crystal; space group; system; functional; remark; result; experimental value
C49 zirconium disilicide; -; -; OFR2; -; volume 16.6 Å³ per atom; volume 16.79 Å³/atom (diffraction)
Ga3PAs2; #164; -; PBEsol; -; "elastic constant C33 117.8 GPa; elastic constant C44 38.16 GPa; Poisson's ratio (Hill average) 0.345; longitudinal speed of sound in a polycrystal 4.601 km/s; transverse speed of sound in a polycrystal 2.236 km/s; elastic Debye temperature 285.8 K"; -
Pd2Al intermetallic; #12; -; r2SCAN; -; bulk modulus 174 GPa; -
Cr5Ni intermetallic; #65; -; PET-OMat-S (machine-learned potential); -; volume 11.5 Å³ per atom; -
VSn2Ga3Ca3O14; #150; with the lattice vectors of Ca3Al3Sn2VO14; r2SCAN; -; computed band gap 2.08 eV; -
copper gallium titanium oxide CuGaTi2O6; #146; (10-10) biaxial strain, ε_∥ = -3.6%, ε_⊥ = 0; PBEsol; doubtful; mean electron mass 2.09 electron masses; -
cadmium lead tin sulfide CdPb2SnS4; #12; -; r2SCAN; without LO-TO splitting; top optical phonon 244 cm⁻¹; -
C4H10Cl2N10Zn; C2/c; +1.2% biaxial strain in the (001) plane; HSE06+D3; -; "computed smallest direct gap 5.758 eV; energy relative to the unstrained cell 0.366 meV/atom; mean in-plane stress, positive in tension 0.293 GPa"; -
VPt3 intermetallic; #194; -; r2SCAN+rVV10; -; energy of formation -0.50 eV per atom; VPt3 (I4/mmm): formation enthalpy -110 kJ/mol, or -0.284 eV/atom (direct synthesis calorimetry at 1473 K)
Na2NbVS4; P-6m2; -; r2SCAN; -; computed smallest direct gap 0.426 eV; -
CdCu2GeS2Te2; #42; -0.75% uniaxial deformation along [001]; PBEsol; -; volume 23.4 Å³ per atom; -
Al2PtRh2IrMn2; #82; -; HSE06; doubtful: it includes the strain energy of another functional's geometry; energy relative to the P-4m2 order with 100% unlike pairs 12.94 meV/atom; -